At the MS2 level, Zr5GaSn3 (space group P63/mcm, No. 193) shows a density of states within about 0.4 eV of the Fermi level of 0.591 states/eV per atom.

According to HSE06@PBE, a two-dimensional structure of BiSbTe3 has a calculated widest gap near the Fermi level of 1.186 eV and a calculated gap between filled and empty levels of 1.186 eV.

At the PBE level, In substituting for Si in Mg2GeSiO6 (space group R3) (1 in 4) shows a net spin moment of the cell of 0.998 μB and a largest spin moment on one atom of 0.076 μB.

At the r2SCAN level, C substituting for N (site 4 of 4) in Sn3N4 (space group P31c) (1 in 16) shows a net spin moment of the cell of 1 μB and a largest spin moment on one atom of 0.551 μB.

At the HSE06+D3(BJ)-ATM level, a Si dopant on an Al site (Si_Al) in LaYAl2O6 (space group R32, No. 155) (sublattice concentration 1/8) shows a calculated widest gap near the Fermi level of 5.917 eV and a calculated gap between filled and empty levels of 0.000 eV.

At the PBE+D4 level, a Sb dopant on a Cd site (Sb_Cd) (next to 3 Se and 1 Te) in Cd2SeTe (space group R3m, No. 160) (sublattice concentration 1/14) (remark: doubtful: it includes the strain energy of another functional's geometry) shows a substitution energy of 2.23 eV.

According to LDA, Sc3B2Al3N8 (space group Pm, No. 6) has a hole mass (harmonic mean over directions) of 1.440 m_e.

At the PBE+U level, the rutile TiO2 (110) surface (space group P42/mnm, No. 136) (film 9.7 angstroms in thickness) shows an electron affinity of 5.45 eV. Experimentally, TiO2 (rutile, P42/mnm) has an electron affinity of 4 eV (single crystal, vacuum-reduced n-type, derived using Au work function 4.9 eV, Au Schottky barrier height).

According to MEAM (force field), the (111) surface of L12 TiPd3 (space group Pm-3m) (8.9 Å film) has a surface energy of 2.03 J/m².

According to PBEsol, PdCu3 (space group P4/mmm, No. 123) (at a (001) biaxial strain of -2%) has a lattice constant a of 3.583 Å and a lattice constant c of 3.756 Å. When unstrained PdCu3 (P4/mmm) is measured, a = 3.697, c = 3.659 Å (diffraction).

According to MACE-MPA-0 (machine-learned potential), a neutral Ge-site vacancy (V_Ge) (site 1 of 4) in SiGe (space group P3m1, No. 156) (in the germanium-rich limit, using a cell of 32 atoms) has a formation energy of 2.21 eV.

At the AM05 level, AgCuNiAl (space group F-43m, No. 216) shows a density of states within about 0.4 eV of the Fermi level of 0.417 states/eV per atom.

According to PBEsol, the α-Ta2C (10-10) surface (film 8.0 angstroms in thickness) has a work function of 3.76 eV.

According to SevenNet-l3i5 (machine-learned potential), the FePd (11-20) surface (space group R-3m, No. 166) (film 4.0 angstroms in thickness) has a surface energy of 1.76 J/m².

At the r2SCAN level, a two-dimensional structure of Zr2Ti2Te5Se3 (remark: doubtful: it includes the strain energy of another functional's geometry) shows an energy of mixing from ZrTiSe4 and ZrTiTe4 as such sheets of 8.096 meV/atom.

According to r2SCAN, a Ga dopant on a Si site (Ga_Si) (next to 2 C) in Si4C3Ge (space group Pmm2, No. 25) (sublattice concentration 1/16) has a lattice constant a of 3.125 Å, a lattice constant b of 6.751 Å, a lattice constant c of 4.697 Å and a change in volume per atom of 0.314 %.